Computed values

With optB88-vdW, we obtain for orthorhombic CdZnSnO4 in Pmma (-3% [001] uniaxial strain) (remark: doubtful) a hole effective mass mh* harmonically averaged over directions of 3.266 m₀. Calculations on tetragonal Rh4Co5 in I4/mmm with r²SCAN yield a net magnetic moment μ of 1.51 μ_B/atom. With PET-MAD-S 1.6+D3(BJ) (machine-learned potential), we obtain for monoclinic In3PAsSb in Pm a cell volume per atom of 29.0 A^3/atom. Calculations on Ni8Ge in I4/mmm with PBEsol yield a net magnetic moment μ of 0.28 μ_B/atom. With r²SCAN, we obtain for Rh4CoSi2 in R-3m a vt (polycrystal) of 3.039 km/s and a Debye temperature from elastic wave velocities of 427.2 K. When InAs (F-43m) is measured, the formation enthalpy is -58.6 kJ/mol (298 K). With PBEsol, we obtain for wurtzite indium arsenide in P63mc (remark: doubtful: it includes the strain energy of another functional's geometry) a heat of formation of -0.22 eV per atom. With PET-MAD-S 1.6 (machine-learned potential), we obtain for triclinic Cu4Hg2SiGeS4Se4 in P1 ((010)-plane biaxial strain: -2.4%) a cell volume per atom of 20.6 A^3/atom. Calculations on tetragonal calcium nickel nitride in P4/mmm with LDA yield a near-Fermi-level density of states (DOS, window half-width ≈ 0.2 eV) of 0.489 states/eV per atom and a mean magnitude of the group velocity on the Fermi surface of 4.653 10⁵ m/s. With r²SCAN, we obtain for Rb3ScF6 in Fm-3m a strong-absorption onset (α = 10 μm⁻¹) of 8.090 eV, a R(589 nm) of 3.437 %, a refractive index at 589 nm of 1.455, a k (589 nm) of 0.000, a refractive index at 193 nm of 1.595 and a k (193 nm) of 0.000. Calculations on LaLuP2 in P4/mmm (P2/m order with 67% unlike pairs) with r²SCAN yield a crystallographic density Dx of 6.308 g/cm³ and a ⟨dNN⟩ of 2.908 Å. Calculations on triclinic Fe9O10 in P-1 with r²SCAN (remark: not the ground state) yield a heat of formation of -1.37 eV per atom. With SCAN+rVV10, we obtain for rhombohedral LiScSeTe in R3m a hole effective mass mh* harmonically averaged over directions of 0.943 m₀. Experimentally, unstrained ScCuO2 (3-layer polytype, R-3m) has an optical gap of 3.88 eV (powder, UV-vis absorption spectra). With QSGW, we obtain for delafossite ScCuO2 in R-3m ((0001)-plane biaxial strain: +4.5%) a theoretical lowest direct bandgap of 4.908 eV. Calculations on tetragonal Mo4N3 in I4/mmm with SevenNet-0 (machine-learned potential) yield a cell volume per atom of 11.3 A^3/atom. As measured, WB (I41/amd) has a volume of 10.27 Å³/atom (diffraction). With r²SCAN, we obtain for tetragonal tungsten monoboride a cell volume per atom of 10.4 A^3/atom. Calculations on CdI3 in C2 (+1.6% biaxial strain in the (100) plane) with mBEEF yield a theoretical lowest direct bandgap of 2.450 eV. Calculations on tetragonal Ag3Cd2F7 in I4/mmm (at 16 GPa) with PBEsol yield a cell volume per atom of 12.8 A^3/atom. Experiment gives unstrained UCo2Ge2 (I4/mmm) a volume of 15.81 Å³/atom (diffraction). With r²SCAN, we obtain for tetragonal UCo2Ge2 in I4/mmm ((001)-plane biaxial strain: +2.4%) (remark: doubtful) a cell volume per atom of 16.4 A^3/atom. Calculations on tetragonal Ba2GaNbO6 in P4/mmm (-1.6% [100] uniaxial strain) with r²SCAN+D3(BJ)-ATM yield a cell volume per atom of 13.1 A^3/atom. Calculations on monoclinic SnCd3S4 in Pm with mBJ yield a hole effective mass mh* harmonically averaged over directions of 1.064 m₀ and a median optical transition energy of 5.910 eV. Calculations on orthorhombic WCrCo in Imma with PET-OMat-S (machine-learned potential) yield a cell volume per atom of 12.5 A^3/atom. Calculations on monoclinic Mg4Zn3CdS8 in C2 with PBEsol yield a cell volume per atom of 21.5 A^3/atom. Calculations on rhombohedral Ag3Ni3Al in R3m with SevenNet-l3i5 (machine-learned potential) yield a cell volume per atom of 14.6 A^3/atom. Calculations on tetragonal YCo2P2 in I4/mmm with PBEsol yield a lattice constant a of 3.787 Å, a lattice parameter c of 9.319 Å, a crystallographic density Dx of 6.679 g/cm³ and a ⟨dNN⟩ of 2.357 Å. With PBEsol, we obtain for NdAuAl in P-62m (remark: doubtful: the run may have ended in a false, metastable or unconverged electronic or spin state) a near-Fermi-level density of states (DOS, window half-width ≈ 0.2 eV) of 2.274 states/eV per atom, a spin polarization near the Fermi level of 78.22 % and a maximum local spin moment of 3.093 μ_B. Calculations on RhSi2 in Fm-3m with r²SCAN yield a near-Fermi-level density of states (DOS, window half-width ≈ 0.2 eV) of 0.327 states/eV per atom, a mean magnitude of the group velocity on the Fermi surface of 8.764 10⁵ m/s, a G_VRH of 18.12 GPa, a VRH Young's modulus of 52.53 GPa, a second-order elastic constant C11 of 184.4 GPa and a second-order elastic constant C12 of 167.5 GPa. Measurements on CdTe (F-43m) find a bulk modulus of 42.1 GPa. Calculations on trigonal cadmium telluride in P-3m1 with rev-vdW-DF2 yield a B0 of 20 GPa. Calculations on In2ZnN in Cmcm (-3% uniaxial strain along [100]) with LDA yield a near-Fermi-level density of states (DOS, window half-width ≈ 0.2 eV) of 0.223 states/eV per atom. Calculations on CuPN2 in I-42d with PBEsol+D3 yield a heat of formation of -0.45 eV per atom. With HSE06, we obtain for monoclinic VRe in P21/m (strained +1.5% in shear between [010] and [100]) a near-Fermi-level density of states (DOS, window half-width ≈ 0.2 eV) of 0.403 states/eV per atom and a mean magnitude of the group velocity on the Fermi surface of 6.421 10⁵ m/s. With HSE06, we obtain for rhombohedral Mg3HgS2Se2 in R3m (lattice fixed to that of Cd3HgS2Se2) a theoretical band gap of 1.92 eV. Calculations on monoclinic Ag2CdSiS2Se2 in C2 (-1.6% [010] uniaxial strain) with r²SCAN+D3(BJ) yield a theoretical lowest direct bandgap of 1.207 eV.